Simulation summary

Formula, Space group, System, Method, Remark, Result, experiment
Ag4Al, I4/m, -, EAM (force field), -, average volume per atom 17 Å³ per atom, -
(101) Br2Cl4K2Mn surface, I4/mmm, film thickness 17.0 Å, r²SCAN+rVV10, -, net magnetic moment μ 0.3 μB per atom, -
Ga2NbTa2, P4/mbm, "tungsten-for-tantalum substitution (W_Ta), substituted fraction x = 1/12", r²SCAN+SOC, -, DOS near EF (about ±0.4 eV) 0.329 states/eV per atom, -
Fe2O7PV, -, "(010) film, approximately 8 Å in thickness, {11-20}-oriented in the parent hexagonal frame, sulfur in place of the outermost oxygen", HSE06, -, maximum site-projected spin moment 3.512 μ_B, -
InS2SbSe, P2_1/m, "sheet, 1L nanosheet", HSE06+D3, -, cleavage energy 0.3 J/m², -
wurtzite CdSe, P6_3mc, -, r²SCAN+D4, -, computed minimum direct energy gap 1.088 eV, band gap 1.7 eV (300 K)
(100) AlAu2CaGa surface, I-4m2, film thickness 4.1 Å, r²SCAN+SOC, -, computed energy band gap 0.0 eV, -
ClCuI, C2/m, -, PBEsol+D3(BJ), -, computed energy band gap 0.0 eV, -
Ga6SeTe5, Cm, "sheet, 1L nanosheet", LDA, doubtful, IP 5.3 eV, -
Ba3ClInSe4, I4/mcm, -, HSE06, -, computed maximum gap around the Fermi energy 3.321 eV; computed HOMO-LUMO gap 3.321 eV, -
SrYAgSTe2, Cmcm, "(010) surface, 21.4 Å film", r2SCAN, -, IP 3.6 eV, -
AgAu4Cu2Sn5, P3m1, "zinc-for-gold substitution (Zn_Au) (site 2 of 4), substituted fraction x = 1/12", r²SCAN+SOC, -, DOS near EF (about ±0.4 eV) 0.371 states/eV per atom, -
(110) S6Sn5 surface, C2/m, film thickness 11.8 Å, HSE06, -, average nearest-neighbor distance ⟨dNN⟩ 2.578 Å; slab thickness between the outermost nuclei 10.63 Å; shortest interatomic contact 2.503 Å, -
AlNi, I4_1/amd, "zinc-for-aluminum substitution (Zn_Al), substituted fraction x = 1/18", HSE06, -, ΔE_sub 0.8 eV, -
Al5As5InP, P1, "neutral arsenic vacancy (V_As) (site 1 of 5), periodic cell with 36 atoms", PBEsol, "doubtful: the moment doesn't fit the electron count, so bands are partly filled on this k-mesh", total spin moment per cell 0.833 μ_B; maximum site-projected spin moment 0.052 μ_B, -
(110) InIr4Sc5 surface, P4/mmm, film thickness 8.8 Å, r2SCAN, -, surface formation energy 1.8 J/m², -
AgAuIrZn6, Cm, -, PBEsol, -, average volume per atom 14 Å³ per atom, -
alpha-O8V2Zn3, -, "cadmium-for-zinc substitution (Cd_Zn) (site 1 of 2), substituted fraction x = 1/6", PBE0, -, computed maximum gap around the Fermi energy 5.278 eV; computed HOMO-LUMO gap 5.278 eV, "undoped O8V2Zn3 (Cmce): band gap 2.96 eV (powder, UV-vis absorption edge with integrating sphere)"
(100) Ag2Al surface, P4/nmm, film thickness 8.6 Å, r²SCAN+SOC, -, work function Φ 4.1 eV, -
B2GaTa5, Fmmm, "carbon-for-boron substitution (C_B), substituted fraction x = 1/8", optB86b-vdW, doubtful: it includes the strain energy of another functional's geometry, ΔE_sub 0.7 eV, -
(100) MnPt5 surface, Cmmm, film thickness 7.7 Å, PBEsol, -, surface formation energy 2.3 J/m², -
(10-11) Fe3Ga2 surface, R-3m, film thickness 16.7 Å, r2SCAN, -, DOS near EF (about ±0.2 eV) 0.541 states/eV per atom; degree of spin polarisation around EF -28.33 %; maximum site-projected spin moment 2.878 μ_B, -
Mg3Ru2Y4, P2/m, -, HSE06, doubtful: it includes the strain energy of another functional's geometry, formation energy per atom -0.3 eV per atom, -
Nb6MnRh, Pm-3, "neutral Rh vacancy, 32-atom cell, from the pure elements", PBEsol, -, formation enthalpy 4.7 eV, -